Simulation summary

Task: estimate the PET-OMat-S (machine-learned potential) result for BaLa<sub>2</sub>MgS<sub>5</sub> (I4/mcm, No. 140).
Answer: Hill-averaged shear modulus G<sub>H</sub> 28.08 GPa, VRH Young's modulus 72.02 GPa, elastic stiffness c11 89.04 GPa, elastic stiffness c12 38.51 GPa, elastic stiffness c13 34.98 GPa and elastic stiffness c33 101.5 GPa

Task: estimate the DFT (r2SCAN) result for Cd<sub>2</sub>Zn<sub>6</sub>S<sub>5</sub>Te<sub>3</sub> (P3m1, No. 156).
Answer: mean atomic volume 24.3 Å^3/atom

Task: estimate the DFT (r2SCAN) result for double perovskite Cs<sub>2</sub>NaInCl<sub>6</sub>.
Answer: mean atomic volume 29.6 Å^3/atom

Task: estimate the MS0 result for Ta<sub>2</sub>Co<sub>3</sub>NiSi<sub>6</sub> (R3m, No. 160) (under an applied pressure of 9 GPa).
Answer: electronic DOS in a window of about ±0.4 eV centered on the Fermi energy 0.331 states/eV per atom

Task: estimate the DFT (r2SCAN) result for Ti<sub>9</sub>Al<sub>3</sub>C<sub>2</sub>N (P-3m1, No. 164) (-3.6% (10-10) biaxial strain).
Answer: mean atomic volume 13.7 Å^3/atom

Q: What does HSE06+BSE give for C<sub>3</sub>H<sub>9</sub>ClGe (P2<sub>1</sub>/m, No. 11) (under an applied pressure of 4 GPa)?
A: The ground-state direct-exciton binding energy is 1.587 eV, the lowest dipole-allowed exciton energy is 5.472 eV and the n at 589 nm including e–h interaction is 1.852.

Q: What does DFT (r2SCAN) give for Rb2Sc2Bi2S (I4/mmm)?
A: The mean atomic volume is 33.4 Å^3/atom.

Q: What does rev-vdW-DF2 give for SnPTe<sub>3</sub> (P2<sub>1</sub>/m, No. 11)?
A: The mean atomic volume is 30.0 Å^3/atom.

Task: estimate the DFT (LDA) result for InGaAl3O8 (Cm) (remark: doubtful: it includes the strain energy of another functional's geometry).
Answer: enthalpy of formation -2.71 eV atom⁻¹

Task: estimate the TPSS result for AgCuBi (I4/mmm) (+1.2% uniaxial strain along [100]).
Answer: calculated E<sub>g</sub> 0.00 eV

Task: estimate the DFT (r2SCAN) result for CaScTl6 (P4/mmm).
Answer: mean atomic volume 26.5 Å^3/atom

Q: What does DFT (r2SCAN) give for La<sub>6</sub>InPb<sub>2</sub> (P-62m, No. 189)?
A: The enthalpy of formation is -0.57 eV atom⁻¹.

Q: What does DFT (r2SCAN) give for cubic Laves phase LaAl2 (Fd-3m)?
A: The B<sub>0</sub> is 71 GPa.
In experiments on it, the bulk modulus is 69 GPa.

Task: estimate the r2SCAN+rVV10 result for Rb<sub>2</sub>TaNbO<sub>6</sub> (Imm2, No. 44).
Answer: m<sub>e</sub>* 0.58 m₀

Task: estimate the PET-OMat-S (machine-learned potential) result for CoPSe (P2<sub>1</sub>/c, No. 14).
Answer: enthalpy of formation -0.47 eV atom⁻¹

Q: What does hybrid DFT (HSE06) give for AsS2 (P-3m1)?
A: The electronic DOS in a window of about ±0.2 eV centered on the Fermi energy is 0.344 states/eV per atom.

Task: estimate the DFT (r2SCAN) result for Ga<sub>2</sub>Al<sub>2</sub>NP<sub>3</sub> (P3m1, No. 156) (+3% [0001] uniaxial strain).
Answer: mean atomic volume 18.1 Å^3/atom

Task: estimate the hybrid DFT (HSE06) result for WCoNi<sub>6</sub> (P4/mmm, No. 123).
Answer: magnetic moment per atom 0.40 μB per atom

Q: What does DFT (PBEsol) give for Cs2ZnI4 (P21/m)?
A: The m<sub>e</sub>* is 0.38 m₀.

Task: estimate the TM result for Sb<sub>2</sub>O<sub>3</sub> (P6<sub>3</sub>mc, No. 186).
Answer: m<sub>e</sub>* 0.39 m₀

Q: What does DFT (PBEsol) give for CsInTe<sub>2</sub> (Ama2, No. 40)?
A: The enthalpy of formation is -0.65 eV atom⁻¹.

Task: estimate the DFT (r2SCAN) result for Pb4GeSi7 (P3m1) (at 2 GPa) (remark: doubtful: the cell's symmetry or starting geometry may have kept it from a lower structure).
Answer: cell length a 3.756 angstrom, unit-cell edge length c 24.74 angstrom, density ρ 6.033 g/cm^3, mean nearest-neighbor separation 2.497 angstrom, d<sub>min</sub>(Pb–first shell) 2.675 angstrom and largest Pb–ligand distance in the first coordination shell 3.197 angstrom

Task: estimate the hybrid DFT (HSE06) result for CdHg3S4 (P-43m) (-3% biaxial strain in the (110) plane).
Answer: calculated E<sub>g</sub> 0.78 eV

Task: estimate the HSE06+D3 result for C2Cl4N3P (Cmcm) (at 2 GPa).
Answer: calculated direct gap E<sub>g</sub>,dir 4.762 eV and hole effective mass (harmonic mean over directions) 1.446 m₀

Task: estimate the r2SCAN+rVV10 result for NbW<sub>2</sub>MoSe<sub>8</sub> (P3m1, No. 156).
Answer: elastic stiffness c33 49.94 GPa, elastic stiffness c44 14.18 GPa and Poisson's ratio (Voigt–Reuss–Hill average) 0.229

Q: What does hybrid DFT (HSE06) give for CsTiI<sub>3</sub> (P6<sub>3</sub>/mmc, No. 194)?
A: The magnetic moment per atom is 0.40 μB per atom.

Task: estimate the DD-PBE0 result for palmierite-type Sr<sub>3</sub>V<sub>2</sub>O<sub>8</sub>.
Answer: calculated E<sub>g</sub> 6.07 eV
Experiment gives it an optical gap of 3.75 eV (powder, diffuse reflectance edge).

Task: estimate the DFT (PBEsol) result for Sc<sub>2</sub>TiSbO<sub>6</sub> (R3, No. 146).
Answer: magnetic moment per atom 0.10 μB per atom

Task: estimate the DFT (r2SCAN) result for YScC<sub>3</sub>N<sub>6</sub> (Cm, No. 8).
Answer: threshold energy for strong absorption (10 per micrometer) 3.454 eV, power reflection coefficient at 589 nm 17.12 %, n(589 nm) 2.412, k at 589 nm 0.000, n(193 nm) 1.970 and k at 193 nm 1.006

Task: estimate the DFT (PBEsol) result for CdAl<sub>4</sub>SbAs<sub>3</sub>Se (Pm, No. 6) (+0.75% (100) biaxial strain).
Answer: m<sub>e</sub>* 0.09 m₀

Task: estimate the DFT (PBEsol) result for Li<sub>4</sub>UO<sub>5</sub> (I4/m, No. 87) (+2.25% (001) biaxial strain).
Answer: energy relative to the unstrained structure 4.451 meV atom⁻¹ and average in-plane stress (σ<sub>xx</sub> + σ<sub>yy</sub>)/2 (tensile > 0) 2.995 GPa

Q: What does SevenNet-l3i5+D3(BJ) (machine-learned potential) give for C<sub>3</sub>H<sub>5</sub>N<sub>3</sub>O<sub>8</sub> (Cmc2<sub>1</sub>, No. 36)?
A: The enthalpy of formation is -0.30 eV atom⁻¹.